Q: What does DFT-LDA give for the (10-10) surface of NiAg in R-3m (4.7 Å film)?
A: The WF is 5.0 eV.

Task: estimate the GGA-PBEsol result for Li4Ag4S3O in Imm2.
Answer: hole effective mass (harmonic mean over directions) 1.216 m0

Q: What does GGA-PBE give for N substituting for O in NiCO3 in R-3c (8.33% N) (remark: not the ground state)?
A: The M_tot per cell is 7 μ_B and the maximum spin magnetic moment on a single atom is 1.607 μ_B.

Task: estimate the GGA-PBE result for neutral H_i in awaruite (Ni3Fe) (32-site supercell) (remark: doubtful).
Answer: M_tot per cell 38.29 μ_B

Task: estimate the GGA-PBE result for neutral V_K in K2RuMoO6 in P4/mmm (relative to the pure elements, supercell of 30 atoms).
Answer: ΔEf 2.8 eV

Task: estimate the GGA-PBEsol result for the (11-20) facet of FeCo5 in P-6m2 (7.4 Å slab) (remark: doubtful).
Answer: spin polarization P close to the Fermi level -65.65 %

Task: estimate the PBE+D3(BJ) result for Ag_Mg in CaMgF4 in Cmmm (substituted fraction x = 1/4).
Answer: calculated width of the largest electronic gap close to EF 3.660 eV and calculated electronic gap between occupied and empty levels 1.352 eV

Task: estimate the PBE+D3(BJ) result for neutral Bi_i in Bi2Te3 (dibismuth tritelluride) in R-3m (35-atom supercell at -2.25% (0001) epitaxial strain).
Answer: largest displacement of a host atom 0.299 Å

Task: estimate the GGA-PBEsol result for a two-dimensional structure of NbMoO4.
Answer: calculated Eg 0.0 eV

Task: estimate the rSCAN result for KScHf2O6 in Pmm2 (remark: doubtful: it includes the strain energy of another functional's geometry).
Answer: E_f -3.3 eV per atom

Q: What does GGA-PBEsol give for LaYNb2O8 in C2?
A: The average volume per atom is 13 A^3/atom.

Q: What does DFT-LDA give for Se_S (next to 3 Re) in SnReS4 in P-6m2 (substituted fraction x = 1/16)?
A: The density of states within about 0.4 eV of the Fermi energy is 0.353 states/eV per atom.

Task: estimate the GGA-PBE result for Li2TaNbO6 in R3 (remark: doubtful: it includes the strain energy of another functional's geometry).
Answer: E_mix (ref. LiTaO3 and LiNbO3, both R3c) 2.845 meV atom⁻¹

Task: estimate the GGA-PBEsol result for neutral Ni_B in LaNi2B2C (lanthanum nickel borocarbide) in I4/mmm (30-site supercell).
Answer: density of states within about 0.4 eV of the Fermi energy 0.395 states/eV per atom

Q: What does GGA-PBEsol give for Hf_Ta in TaSi2 (tantalum disilicide) in P3_112 (substituted fraction x = 1/9)?
A: The energy of substitution is -0.2 eV.

Task: estimate the optB86b-vdW result for diamond cubic elemental silicon in Fd-3m.
Answer: polycrystalline longitudinal sound velocity 8.685 km/s, shear sound speed (polycrystalline) 5.181 km/s and elastic-constant Debye temperature TD 625.9 K
Experiment gives Si (Fd-3m) a longitudinal speed of sound of 9.101 km/s, a transverse speed of sound of 5.84 km/s (approximate, anisotropic) and a Debye temperature of 630 K.

Q: What does GGA-PBE give for AgCuIn4 in I422?
A: The bulk modulus is 55 GPa.

Task: estimate the r2SCAN+rVV10 result for a two-dimensional structure of CdCl2-type cobaltous chloride in R-3m (layer count 2).
Answer: valence band maximum below the vacuum level 6.9 eV

Q: What does GGA-PBEsol give for the (11-20) facet of RuPdSi4 in R-3m (4.0 Å slab)?
A: The WF is 4.8 eV.

Q: What does r²SCAN give for K6MnCl8 in Fm-3m?
A: The E_f is -2.1 eV per atom.

Q: What does DFT-LDA give for a two-dimensional structure of SnTe (stannous telluride) in R-3m (thickness 1 layer)?
A: The electron affinity (EA) is 4.0 eV.
When SnTe (cubic, Fm-3m) is measured, the electron affinity is 4.5 eV (298 K).

Task: estimate the RPBE result for neutral H_i in 4H-germanium in P6_3/mmc (relative to the pure elements, supercell of 32 atoms) (remark: doubtful: it includes the strain energy of another functional's geometry).
Answer: ΔEf 1.5 eV

Task: estimate the GGA-PBE result for B3 aluminum monophosphide.
Answer: hole effective mass (harmonic mean over directions) 0.348 m0

Q: What does AM05 give for the (110) facet of zinc-blende SiGe (H-terminated 9.8 Å slab)?
A: The valence band maximum below the vacuum level is 4.4 eV.

Task: estimate the r²SCAN result for delafossite PdCoO2 in R-3m.
Answer: density of states within about 0.4 eV of the Fermi energy 0.176 states/eV per atom

Task: estimate the GGA-PBE result for Co3Au in Pm-3m.
Answer: magnetic moment per atom 1.3 μB/atom

Q: What does optB88-vdW give for the (110) facet of GaTaO4 (gallium orthotantalate) in I4_1/amd (9.1 Å slab)?
A: The electron affinity (EA) is 4.4 eV.

Q: What does PW91 give for Al_Ni (site 2 of 3) in VCo4Ni3Si4 in Pm (substituted fraction x = 1/6)?
A: The density of states within about 0.4 eV of the Fermi energy is 0.755 states/eV per atom.

Task: estimate the mBJ result for In3GaPSb3 in Amm2.
Answer: calculated width of the largest electronic gap close to EF 0.366 eV and calculated electronic gap between occupied and empty levels 0.366 eV

Q: What does DFT-LDA give for the (110) facet of chalcopyrite-type zinc silicon diphosphide (9.5 Å slab)?
A: The electron affinity (EA) is 4.8 eV.

Q: What does GGA-PBE give for the (10-10) surface of Zr2NbN3 in P-3m1 (11.0 Å film) (remark: doubtful: it includes the strain energy of another functional's geometry)?
A: The surface formation energy is 2.3 J m-2.

Task: estimate the CHGNet 0.3.0 (machine-learned potential) result for alpha-quartz SiO2 in P3221.
Answer: average volume per atom 14 A^3/atom
Measurements on SiO2 (P3221) find a volume of 12.57 Å³/atom (diffraction).